Simulation summary

[r2SCAN] BaSc2Ti3Ru4 (P4/nmm): E_form = -0.6 eV per atom
[r²SCAN+rVV10] Zn2InNbO6 (R3): E_form = -2.2 eV per atom
[PBE] BaGa2Y (#59): E_form = -0.5 eV per atom
[our DFT code (LDA)] Si-face 3C-SiC(111) terminated with 2/3 ML CN and 1/3 ML I under −0.5% strain: grafting energy E_graft = 0.194 eV per site, surface ionization potential = 8.61 eV, surface electron affinity = 7.33 eV
[our DFT code (PBEsol)] AlN: AlN with 3 N, 1 Sc and 1 Si added, and 2 Al removed, in charge state +1, structure 4f9cca: E_rel (start = 0) = 1.16 eV
[HSE06] LuRbSe2 (#194): theoretical band gap = 2.8 eV
[r²SCAN+rVV10] BaPd(BO3)2 (R-3): mass density = 4.89 g cm⁻³, energy above the convex hull of competing phases = 48 meV per atom, atomisation energy per atom = 5.82 eV per atom
[r2SCAN] CuSe (#166): magnetic moment per atom = 0.0 μ_B/atom
[r²SCAN+D4] AlGaS3 (#164): theoretical smallest direct bandgap minus fundamental bandgap of an isolated layer = 0.05 eV, single-layer E_vac − E_VBM (E_vac − E_F for a metal) = 6.55 eV, vacuum potential step across an isolated monolayer = 2.14 eV, theoretical bandgap difference ΔE_g (isolated layer minus bulk crystal) = 0.25 eV, net magnetic moment per unit area of a freestanding monolayer = 0 μB per nm²
[r2SCAN] rock-salt ScS (Fm-3m): E_form = -2.1 eV per atom; vs observed: formation enthalpy -413 kJ/mol (powder, 298 K, mass-loss Knudsen effusion)
[r2SCAN] LaRhIn (P-62m): magnetic moment per atom = 0.0 μ_B/atom
[r²SCAN+rVV10] HgS4Zn3(110) (#121), against: water: ionisation potential from a semi-local functional = 6.19 eV, electron affinity at the semilocal level = 4.47 eV
[BEEF-vdW] Ba5Nb2O10 (C2): volume = 17 A^3/atom
[r2SCAN] Na4Lu3ScO8 (C2): static dielectric constant for point-charge screening = 15.8
[r2SCAN] Re3W3YZr2 (#164): volume = 18 A^3/atom
[r²SCAN+rVV10] LiAsF6 (P42/m), (201) surface: surface energy per unit area = 0.3 J m-2
[PBE0] C11H9O10 (P-3): magnetic moment per atom = 0.0 μ_B/atom
[r2SCAN] TeZr3(101) (#82): surface energy per unit area = 1.3 J m-2
[r²SCAN+rVV10] BNa3S3 (#15): mass density = 2.09 g cm⁻³, energy above the convex hull of competing phases = -67 meV per atom, atomisation energy per atom = 3.83 eV per atom
[r²SCAN+rVV10] Br3Rh (#12): mass density = 5.50 g cm⁻³, energy above the convex hull of competing phases = -563 meV per atom, atomisation energy per atom = 3.13 eV per atom; vs observed: density 5.56 g/cm³ (monoclinic)
[VASP (PBEsol with hybrid band edges)] CuI–13% CuBr solid solution with 10^15 cm⁻³ Li doping, grown at 350 °C (anion share 0.72): base-10 logarithm of the hole concentration per cm³ = 18.91, E_A − E_V = 0.161 eV
[the study of a defect (r²SCAN, against HSE06's band edges)] As4O36Th21 (#174), Y dopant on a Th site (Y_{Th}): ΔE_f of the defect at midgap under optimal growth conditions for its formation = 0.38 eV, acceptor-related emission peak energy = 0.30 eV, classical energy barrier to non-radiative capture at the defect = 0.03 eV
[r²SCAN+rVV10] BaKPt3Sb3 (#174): E_form = -0.5 eV per atom
[r2SCAN] Ge4O14Pb3SnZn (#5): E_form = -1.7 eV per atom